Computed values

crystal, symmetry, system, experimental value, theory, remark, result
zinc-blende HgSe, F-43m, "Bi substituting for Se, 1 in 16", -, AM05, doubtful: it includes the strain energy of another functional's geometry, substitutional energy 1.42 eV
MgCd2O3, P-3m1, "(10-10) surface, 8.4 Å film", -, GGA-PBEsol, -, work function Φ 5.00 eV
NbTaN2 (10-10) surface, P-3m1, 10.0 Å film, -, GGA-PBE, doubtful: it includes the strain energy of another functional's geometry, surface energy γ 2.10 J/m^2
bcc molybdenum (110) surface, -, 11.1 Å film, Mo (Im-3m): mean surface energy 1.96 J/m² (solid at melting point), MACE-MPA-0 (machine-learned potential), -, surface energy γ 2.77 J/m^2
CuAg (11-20) surface, R-3m, 6.9 Å film, -, r²SCAN, -, electronic density of states near the Fermi level (within about 0.2 eV) 0.318 states/eV per atom
MoWS2Se2, P3m1, "Br_S center (site 1 of 4), 1 in 12", -, r²SCAN+D3(BJ), -, a-axis lattice constant 3.238 Å; c 25.55 Å; average nearest-neighbor distance at the 3-coordinate dopant site 2.639 Å; volume change per atom 0.776 %
1T-chromium ditelluride, -, -, -, SevenNet-l3i5 (machine-learned potential), doubtful: it includes the strain energy of another functional's geometry, enthalpy of formation -0.22 eV/atom
tetradymite Bi2Te2S, -, -, "band gap 0.22 eV (polycrystal, from the Seebeck coefficient against temperature)", GGA-PBEsol, -, computed smallest valence-to-conduction band gap at the same k-point 0.273 eV